DFT results

## magnesium monoxide, neutral point defect V_Mg, 54-atom cell, Mg-rich
LDA results
remark: doubtful: it includes the strain energy of another functional's geometry
formation energy E_f: 9.15 eV

## K2PtC2 in P-3m1, trigonal
r2SCAN results
unit cell dimension a: 5.137 Å
c lattice constant: 5.198 Å
expt.: a = 5.123 Å (298 K, neutron powder diffraction)

## Bi3SbS2Te2Se2 in Cm, monoclinic
HSE06+D3(BJ) results
remark: doubtful: it includes the strain energy of another functional's geometry
mixing enthalpy with respect to Cm Bi3SbS2Te4 and Cm Bi3SbS2Se4: -9.876 meV atom⁻¹

## CaMgF4 in P4/mmm, tetragonal
PBE+D3 results
remark: doubtful
highest Γ-point phonon frequency of the simulation cell: 618.2 cm-1

## ordered AlSb0.5As0.5 in P-4m2, tetragonal, neutral point defect Li_i, 32-atom cell
PBE results
remark: doubtful
net spin magnetisation per cell: 0.416 μ_B
highest spin magnetic moment among all atomic sites: 0.008 μ_B

## Y3Sc2InN6 in Cm, monoclinic
PBE results
electron effective mass: 0.31 m_0

## NaCl-type caesium iodide, (110) face, 10.8 Å film
PBEsol results
conduction band minimum below the vacuum level: 1.62 eV
expt.: CsI (Pm-3m): electron affinity = 0.1 eV

## boron monophosphide in P63/mmc, hexagonal, neutral point defect V_P, 48-atom cell
r2SCAN+rVV10 results
remark: doubtful: the moment doesn't fit the electron count, so bands are partly filled on this k-mesh
net spin magnetisation per cell: 0.852 μ_B
highest spin magnetic moment among all atomic sites: 0.065 μ_B